DFT results

Crystal	Symmetry	Case	Method	Remark	Result	observed
CuInTeS	Cc	-	HSE	-	formation energy from the elements -0.5 eV atom⁻¹	-
SrCa₂Te₃(112̄0)	P3̄m1	13.6 Å thick	r²SCAN	-	conduction band minimum below the vacuum level 2.6 eV	-
Hf2Pt9Zn	P4/mmm	Sc substituting for Hf, 1 in 8	r²SCAN	-	cell length a 3.980 Å; length of lattice vector c 11.82 Å; average of the 12 shortest interatomic distances from the doping site 2.821 Å; relative change in mean atomic volume -0.174 %	-
BaAl₂Ge₂(100)	I4/mmm	8.5 Å thick	vdW-DF2	-	work function Φ 4.0 eV	-
Zr₂AuAg	I4/mmm	point defect Cd_Au, site fraction 1/8	r²SCAN	-	cell length a 4.282 Å; length of lattice vector c 8.535 Å; average of the 12 shortest interatomic distances from the doping site 3.052 Å; relative change in mean atomic volume 0.596 %	-
CaPd₂Ag₄	I4/mmm	neutral point defect Pd_Ag, 28-atom supercell, elemental reference states	optB88-vdW	doubtful: it includes the strain energy of another functional's geometry	formation energy E_f -0.3 eV	-
GaBAsSb	Pmm2	neutral point defect Sb_Ga, 32-atom supercell, elemental reference states	r²SCAN	-	formation energy E_f 2.8 eV	-
Ba₂Au₆Tl₅In	Pm	-	SevenNet-l3i5 (machine-learned potential)	-	bulk modulus B0 34 GPa	-
ordered CoGa₀.₇₅Al₀.₂₅	P4/mmm	-	GGA-PBEsol	-	DOS within ~0.4 eV of EF 0.592 states/eV per atom	-
MgSnAt4	C2/m	sheet, 2 layers	vdW-DF-cx	-	calculated direct band gap 1.936 eV	-
Ti₃IrRhIn₃	P6̄	neutral point defect v_Ti, 24-atom supercell, elemental reference states	HSE	doubtful: it includes the strain energy of another functional's geometry	formation energy E_f 2.8 eV	-
yttrium zirconate	C2/m	-	r²SCAN	-	me* 0.51 m₀	-
AuPO4	C2/c	Pt substituting for Au, 1 in 6	r²SCAN	-	net spin magnetic moment per cell 1 Bohr magnetons; maximum local spin moment 0.505 Bohr magnetons	-
Rb2CaNiF6	Fm-3m	neutral F vacancy, 30-atom cell	HSE	-	calculated width of the largest electronic gap close to EF 2.275 eV; calculated HOMO-LUMO gap 2.275 eV; net spin magnetic moment per cell 5 Bohr magnetons; maximum local spin moment 1.803 Bohr magnetons	-
Li₂PbGeS₃Se(010)	Cm	18.4 Å thick	HSE	-	calculated energy gap 2.8 eV	-
Hf₃S₂Se₂Te₂	C2	freestanding sheet, 1 layer thick	PET-MAD-S 1.6+D3(BJ) (machine-learned potential)	-	formation energy from the elements -1.4 eV atom⁻¹	-
Co₂Ni₂PdPt₅Cu₆	P1	-	DFT-LDA	doubtful: it includes the strain energy of another functional's geometry	formation energy from the elements 0.0 eV atom⁻¹	-
Zn12Sb5As3O24	P1	-	HSE	doubtful	hole eff. mass (directional harmonic avg.) 7.164 m₀	-
ScRh₄	I4/m	-	GGA-PBEsol	-	bulk modulus B0 217 GPa	-
ScHfIrRh	F4̄3m	neutral point defect v_Rh, 32-atom supercell	HSE	-	DOS within ~0.4 eV of EF 0.422 states/eV per atom	-
ordered Cd₀.₂Zn₀.₈O(100)	I4̄	11.0 Å thick	r²SCAN	-	IP 6.0 eV	-
La₃ScO	Pm3̄m	neutral point defect v_La, 35-atom supercell, elemental reference states	DFT-LDA	doubtful: it includes the strain energy of another functional's geometry	formation energy E_f 2.7 eV	-
Mg2Si	Fm-3m	-	r²SCAN	-	volume per atom 21 Å³ per atom	volume = 21.22 Å³/atom (diffraction)
silver monochloride(100)	P4₂/mnm	14.1 Å thick	GGA-PBEsol	-	avg. NN distance rNN 2.498 Å; extent of the slab's atomic coordinates along the surface normal 10.75 Å; separation of the closest pair of atoms 2.472 Å	-
Sc₆GeTe₅	C2/m	-	MS0	doubtful: it includes the strain energy of another functional's geometry	formation energy from the elements -1.2 eV atom⁻¹	-
Nb₃Au(110)	P4/mmm	7.1 Å thick	r2SCAN+SOC	doubtful: it includes the strain energy of another functional's geometry	surface energy per unit area 2.1 J m-2	-
Ga₃Al₂NP₄	Cm	point defect Sb_P (site 1 of 4), site fraction 1/12	r²SCAN	-	cell length a 12.43 Å; cell parameter along the b axis 3.771 Å; length of lattice vector c 9.208 Å; average of the 4 shortest interatomic distances from the doping site 2.562 Å; relative change in mean atomic volume 2.564 %	-
ordered Mg₀.₅Hg₀.₂₅Zn₀.₂₅S(100)	I4̄2m	11.3 Å thick	r²SCAN	-	surface energy per unit area 1.0 J m-2	-
Hf₃SnSe₈	P2/m	freestanding sheet, 1 layer thick	rVV10	-	formation energy from the elements -0.9 eV atom⁻¹	-
Nb₂VMo(110)	F4̄3m	8.9 Å thick	HSEsol	-	work function Φ 4.6 eV	-
VSn₄Se₁₀	C2/m	-	HSE06+D3(BJ)	-	maximum local spin moment 1.886 Bohr magnetons	-
MnNiGe(001)	Pnma	7.0 Å thick	r²SCAN	-	net spin moment 1.3 μ_B/atom	-